Calculated properties

TiMoCN (space group P4/mmm, tetragonal) / r²SCAN / density of states within about 0.2 eV of the Fermi energy 0.516 states/eV per atom / average band velocity magnitude at E_F 6.070 10⁵ m/s
VPt7 (space group Fm-3m, cubic) / DFT-LDA / density of states within about 0.2 eV of the Fermi energy 1.454 states/eV per atom / spin polarisation of the electronic states near the Fermi level 27.25 % / largest atomic spin magnetic moment 1.101 μ_B
Ni3Cd4 (space group R-3m, rhombohedral) / optB88-vdW / density of states within about 0.2 eV of the Fermi energy 0.528 states/eV per atom
MoPtAu (space group Cmmm, orthorhombic) / PBEsol+SOC / density of states within about 0.2 eV of the Fermi energy 0.775 states/eV per atom
LaIrPd (space group Imma), +3% biaxial strain in the (001) plane / GGA-PBEsol / density of states within about 0.2 eV of the Fermi energy 0.629 states/eV per atom / ΔE vs. the undeformed cell 15.20 meV atom⁻¹ / mean in-plane normal stress in the tension-positive convention 4.031 GPa
Ni4PdAl3 (space group P4/mmm) / GGA-PBEsol / density of states within about 0.2 eV of the Fermi energy 0.463 states/eV per atom
Zr4LiC2Bi (space group P-6m2, hexagonal) / GGA-PBEsol / density of states within about 0.2 eV of the Fermi energy 0.580 states/eV per atom
UGe3 (space group Pm-3m, cubic) / GGA-PBEsol / density of states within about 0.2 eV of the Fermi energy 0.948 states/eV per atom / average band velocity magnitude at E_F 3.359 10⁵ m/s / isotropic shear modulus μ (Hill approximation) 77.46 GPa / VRH-averaged elastic modulus E 193.1 GPa / c11 203.6 GPa / c12 88.27 GPa
C16 Al2Cu / r²SCAN+D3(BJ) / density of states within about 0.2 eV of the Fermi energy 0.316 states/eV per atom
TiVN2 (space group R-3m, rhombohedral), biaxial ε_∥ = -2.25%, (0001) plane / revTPSS / density of states within about 0.2 eV of the Fermi energy 0.584 states/eV per atom
Sc4CoCu3 (space group P4/mmm, tetragonal), -3.6% biaxial strain in (001), no Poisson relaxation / HSE / density of states within about 0.2 eV of the Fermi energy 0.491 states/eV per atom / spin polarisation of the electronic states near the Fermi level 0.57 %
MnTe2 (space group Cmce) / rev-vdW-DF2 / density of states within about 0.2 eV of the Fermi energy 0.731 states/eV per atom / spin polarisation of the electronic states near the Fermi level -18.17 % / largest atomic spin magnetic moment 2.881 μ_B / magnetocrystalline anisotropy K per atom (K > 0 for an easy axis) 0.709 meV atom⁻¹ / MCA energy density (+ easy axis, − easy plane) 4.432 MJ/m³ / atomic orbital magnetic moment (most magnetic element) 0.072 μ_B [experiment: MnTe2 (pyrite, Pa-3): ordered moment 5 μB (for Mn)]
Cu3Se2 (space group R32, rhombohedral), at 8 GPa / HSE / density of states within about 0.2 eV of the Fermi energy 0.474 states/eV per atom
DyInSe2 (space group R-3m) / HSE (remark: doubtful: the run may have ended in a false, metastable or unconverged electronic or spin state) / density of states within about 0.2 eV of the Fermi energy 0.881 states/eV per atom / spin polarisation of the electronic states near the Fermi level -84.41 % / largest atomic spin magnetic moment 4.771 μ_B
HfTi2Pt (space group Ama2, orthorhombic) / HSE / density of states within about 0.2 eV of the Fermi energy 0.857 states/eV per atom
LaIrCoO6 (space group P312, trigonal), at 8 GPa / GAM / density of states within about 0.2 eV of the Fermi energy 0.346 states/eV per atom / spin polarisation of the electronic states near the Fermi level -28.50 % / largest atomic spin magnetic moment 1.124 μ_B
Hf4Ru5Zn (space group P4/mmm, tetragonal) / vdW-DF3-opt1 / density of states within about 0.2 eV of the Fermi energy 0.344 states/eV per atom
Ni2Zn (space group Immm, orthorhombic) / HSE (remark: doubtful: a missing or small moment may come from starting with too little spin, or none) / density of states within about 0.2 eV of the Fermi energy 0.519 states/eV per atom / average band velocity magnitude at E_F 5.410 10⁵ m/s
Heusler FeCo2In (space group Fm-3m) / vdW-DF2 / density of states within about 0.2 eV of the Fermi energy 0.361 states/eV per atom / average band velocity magnitude at E_F 5.413 10⁵ m/s / spin polarisation of the electronic states near the Fermi level 12.56 % / largest atomic spin magnetic moment 2.837 μ_B
Mg2Pt2ZnIn (space group P-4m2), at 8 GPa / rMGGAC / density of states within about 0.2 eV of the Fermi energy 0.410 states/eV per atom
Ni (space group R-3m) / HSE12s / density of states within about 0.2 eV of the Fermi energy 0.251 states/eV per atom / spin polarisation of the electronic states near the Fermi level -7.04 % / largest atomic spin magnetic moment 1.238 μ_B [experiment: Ni (Fm-3m): ordered moment 0.6 μB (for Ni, reduced to saturation at 0 K)]
Co3Pd (space group P6_3/mmc, hexagonal), collinear AFM, moments changing sign from one (0001) plane to the next / PBEsol+SOC / density of states within about 0.2 eV of the Fermi energy 2.101 states/eV per atom / largest atomic spin magnetic moment 1.453 μ_B / maximum absolute m_orb over all atomic sites 0.081 μ_B
Sc3CuAu (space group P2/m, monoclinic) / optB88-vdW / density of states within about 0.2 eV of the Fermi energy 1.060 states/eV per atom
Sc5Ag4Al (space group P4/mmm, tetragonal), +1.5% biaxial strain in (100), no Poisson relaxation / DFT-LDA / density of states within about 0.2 eV of the Fermi energy 0.790 states/eV per atom / ΔE vs. the undeformed cell 5.225 meV atom⁻¹ / mean in-plane normal stress in the tension-positive convention 2.920 GPa